Simulation summary

Crystal & Symmetry & Case & Theory & Remark & Result & expt. \\
\hline
rhombohedral LiSc$_2$NbO$_6$ (lithium scandium niobium oxide) & R3, no. 146 & Li-site Pb, 1/4 substitution & DFT (PBEsol) & - & calculated widest gap in the density of states around E$_F$ 2.333 eV; calculated E$_{gap}$ (HOMO-LUMO) 0.157 eV & - \\
tetragonal Ag$_2$CuPSe$_4$ & I$\bar{4}$, no. 82 & P-site As, 1/5 substitution & HSE06 hybrid DFT & - & calculated widest gap in the density of states around E$_F$ 1.036 eV; calculated E$_{gap}$ (HOMO-LUMO) 1.036 eV & - \\
Pb4S3Se & Pmm2 & neutral Se-on-S antisite (site 1 of 2), 32-atom cell & HISS & - & calculated widest gap in the density of states around E$_F$ 1.026 eV; calculated E$_{gap}$ (HOMO-LUMO) 1.026 eV & - \\
Ba3SrNb2O9 & P-3m1 & Re substituting for Nb, 16.7% Re & HSE06 hybrid DFT & - & calculated widest gap in the density of states around E$_F$ 2.046 eV; calculated E$_{gap}$ (HOMO-LUMO) 1.425 eV; net μ$_{spin}$ per cell 2 μB; highest spin moment of any atom 1.580 μB & - \\
tetragonal Y$_3$Sc$_4$InN$_8$ (yttrium scandium indium nitride) & P$\bar{4}$m2, no. 115 & neutral Sc vacancy (site 1 of 3), 32-atom supercell & HSE06 hybrid DFT & - & calculated widest gap in the density of states around E$_F$ 0.918 eV; calculated E$_{gap}$ (HOMO-LUMO) 0.000 eV; net μ$_{spin}$ per cell 3 μB; highest spin moment of any atom 0.289 μB & - \\
rhombohedral Mg$_3$MoO$_6$ (magnesium molybdenum oxide) & R3, no. 146 & Mg-site Sb (site 1 of 3), 1/21 substitution & HSE06 hybrid DFT & - & calculated widest gap in the density of states around E$_F$ 2.017 eV; calculated E$_{gap}$ (HOMO-LUMO) 1.728 eV; net μ$_{spin}$ per cell 3 μB; highest spin moment of any atom 0.809 μB & - \\
BaSrCdAs2 & Cmc21 & S substituting for As (6-fold site), 1 in 12 & HSE06 hybrid DFT & - & calculated widest gap in the density of states around E$_F$ 1.083 eV; calculated E$_{gap}$ (HOMO-LUMO) 0.000 eV & - \\
monoclinic CsInBr$_2$ (cesium indium bromide) & C2/c, no. 15 & - & DFT (PBEsol) & - & calculated widest gap in the density of states around E$_F$ 2.211 eV; calculated E$_{gap}$ (HOMO-LUMO) 2.211 eV & - \\
trigonal Na$_2$O$_3$S & P$\bar{3}$, no. 147 & O-site F, 1/18 substitution & r2SCAN meta-GGA & doubtful & calculated widest gap in the density of states around E$_F$ 2.460 eV & - \\
stannite Cu2ZnSiTe4 & I-42m & Ni substituting for Zn, 1 in 4 & SOGGA11-X & - & calculated widest gap in the density of states around E$_F$ 1.219 eV; calculated E$_{gap}$ (HOMO-LUMO) 0.000 eV; net μ$_{spin}$ per cell 2 μB; highest spin moment of any atom 1.121 μB & undoped Cu2ZnSiTe4 (stannite, I-42m): band gap = 1.47 eV (300 K, direct) \\
Ba2LaRuO6 & P-1 & Lu substituting for Ba, 1 in 6 & r2SCAN+rVV10 & not the ground state & calculated widest gap in the density of states around E$_F$ 1.211 eV; calculated E$_{gap}$ (HOMO-LUMO) 0.000 eV & - \\
monoclinic TiS$_3$ (titanium sulfide) & P2$_1$/m, no. 11 & Ti-site Ga, 1/8 substitution & r2SCAN+D3(BJ) & - & calculated widest gap in the density of states around E$_F$ 0.272 eV; calculated E$_{gap}$ (HOMO-LUMO) 0.085 eV & undoped TiS3 (P21/m): band gap = 0.9 eV (77 K, photocurrent spectroscopy) \\
monoclinic MgS$_2$SeZn$_2$ & Cm, no. 8 & - & HSE06 hybrid DFT & - & calculated widest gap in the density of states around E$_F$ 3.244 eV; calculated E$_{gap}$ (HOMO-LUMO) 3.244 eV & - \\
monoclinic N$_2$Rb$_2$Te & C2/c, no. 15 & - & DSH & - & calculated widest gap in the density of states around E$_F$ 3.591 eV; calculated E$_{gap}$ (HOMO-LUMO) 3.591 eV & - \\
orthorhombic H$_2$ILiSe & Pmma, no. 51 & - & CAM-B3LYP & - & calculated widest gap in the density of states around E$_F$ 6.956 eV; calculated E$_{gap}$ (HOMO-LUMO) 6.956 eV & - \\
monoclinic As$_2$Ga$_6$P$_3$Sb & Pm, no. 6 & neutral Ga vacancy (site 1 of 6), 24-atom supercell & r2SCAN meta-GGA & doubtful & calculated widest gap in the density of states around E$_F$ 0.854 eV & - \\
trigonal C$_6$Cd$_2$N$_6$Ru & P$\bar{3}$1m, no. 162 & - & GW (G₀W₀@HSE06) & - & calculated widest gap in the density of states around E$_F$ 4.731 eV; calculated E$_{gap}$ (HOMO-LUMO) 4.731 eV & - \\
3R-CuLaO$_2$ & - & - & HISS & - & calculated widest gap in the density of states around E$_F$ 4.436 eV; calculated E$_{gap}$ (HOMO-LUMO) 4.436 eV & - \\
Ba3LaRu2O9 & P63/mmc & - & HSE03 & doubtful: the run may have ended in a false, metastable or unconverged electronic or spin state & calculated widest gap in the density of states around E$_F$ 1.280 eV; calculated E$_{gap}$ (HOMO-LUMO) 0.000 eV & - \\
rhombohedral H$_6$K$_2$O$_6$Sn & R$\bar{3}$, no. 148 & - & v2-sregTM & - & calculated widest gap in the density of states around E$_F$ 4.078 eV; calculated E$_{gap}$ (HOMO-LUMO) 4.078 eV & - \\
rhombohedral Hg$_2$S$_6$TeZn$_5$ & R3m, no. 160 & neutral Hg vacancy (site 1 of 2), 42-atom supercell & HSE06 hybrid DFT & - & calculated widest gap in the density of states around E$_F$ 1.282 eV; calculated E$_{gap}$ (HOMO-LUMO) 0.000 eV; highest spin moment of any atom 0.107 μB & - \\
Ag3PSe4 & Pmn21 & Te substituting for Ag (site 1 of 2), 1 in 12 & HSE06 hybrid DFT & - & calculated widest gap in the density of states around E$_F$ 1.391 eV; calculated E$_{gap}$ (HOMO-LUMO) 0.000 eV & - \\
cubic NaLaOsH$_6$ (sodium lanthanum osmium hydride) & F$\bar{4}$3m, no. 216 & Na-site Mg, 1/8 substitution & MS-PBEl & - & calculated widest gap in the density of states around E$_F$ 2.683 eV; calculated E$_{gap}$ (HOMO-LUMO) 0.000 eV & - \\
PbCo2F6 & P-31m & neutral Pb interstitial, 27-atom cell & HSE06 hybrid DFT & doubtful: the result may owe much to the strain of another method's geometry & calculated widest gap in the density of states around E$_F$ 2.458 eV; calculated E$_{gap}$ (HOMO-LUMO) 1.570 eV & - \\